Computed values

According to r2SCAN+U, MnFe2TiO6 (space group R-3, No. 148) has an average volume per atom of 10.5 Å³ per atom.
According to r2SCAN, Pd2CuZn2Al (space group P212121) has an average volume per atom of 13.7 Å³ per atom.
At the r2SCAN level, MgGa2HfN4 (space group R-3m, No. 166) shows an average volume per atom of 11.5 Å³ per atom.
According to rev-vdW-DF2, AsCl5 (space group Pmmn, No. 59) has an average volume per atom of 27.9 Å³ per atom.
At the r2SCAN level, Co9Al7 (space group Pm-3m, No. 221) shows an average volume per atom of 11.4 Å³ per atom.
According to HSE06, Zn3Se2Cl2 (space group P-4m2, No. 115) has an average volume per atom of 26.1 Å³ per atom.
According to r2SCAN+U, FeO (space group Ama2, No. 40) has an average volume per atom of 10.1 Å³ per atom. Experimentally, FeO (R-3m) has a volume of 10.05 Å³/atom (10 K, diffraction).
At the r2SCAN level, chalcopyrite ZnSiN2 shows an average volume per atom of 10.2 Å³ per atom.
According to r2SCAN, SiC (space group Pbca, No. 61) has an average volume per atom of 10.5 Å³ per atom. Measurements on SiC (R3m) find a volume of 10.33 Å³/atom (diffraction).
According to r2SCAN+rVV10, (SF3)(BF4) (space group R3) has an average volume per atom of 16.9 Å³ per atom. Measurements on (SF3)(BF4) (Pnma) find a volume of 13.77 Å³/atom (diffraction).
According to r2SCAN+rVV10, Cs2ZnSnTe4 (space group Cc, No. 9) has an average volume per atom of 40.8 Å³ per atom.
According to r2SCANh, SnGe3S4 (space group R3, No. 146) has an average volume per atom of 24.3 Å³ per atom.
At the r2SCAN level, AgGa2AsS2 (space group P63mc, No. 186) shows an average volume per atom of 22.0 Å³ per atom.
At the r2SCAN level, ReRu3Si4 (space group Im-3m, No. 229) shows an average volume per atom of 12.5 Å³ per atom.
According to r2SCAN+rVV10, IrSiSe (space group P21/c, No. 14) has an average volume per atom of 17.2 Å³ per atom.
At the r2SCAN level, YCo2Si2 (space group C2/m) shows an average volume per atom of 14.6 Å³ per atom.
At the r2SCAN level, TiCrOs6B16 (space group P-6m2, No. 187) shows an average volume per atom of 8.8 Å³ per atom.
According to r2SCAN+U, Pb2TiO6 (space group P42/mnm, No. 136) has an average volume per atom of 12.8 Å³ per atom.
According to r2SCAN+rVV10, Ta3Se2 (space group I4/mmm) has an average volume per atom of 19.4 Å³ per atom.
At the PBEsol level, TiPd3 (space group P63/mmc, No. 194) shows an average volume per atom of 14.5 Å³ per atom. As measured, TiPd3 (Pm-3m) has a volume of 13.94 Å³/atom (diffraction).
At the r2SCAN level, SrMg2(PO4)2 (space group P-3, No. 147) shows an average volume per atom of 14.3 Å³ per atom.
According to r2SCAN, AlSiO2N (space group Pca21, No. 29) has an average volume per atom of 12.5 Å³ per atom.
At the r2SCAN level, RhZn2Al (space group Fm-3m) shows an average volume per atom of 13.7 Å³ per atom.
At the HSE06 level, K6Ni3Si46 (space group Pm-3) (no spin) shows an average volume per atom of 19.7 Å³ per atom.